* trigonal Se in P3221, -1% uniaxial strain along [0001]: PBE+D3(BJ) volume 24 Å³ per atom [observed: unstrained Se (P3121): volume = 26.10 Å³/atom (diffraction)]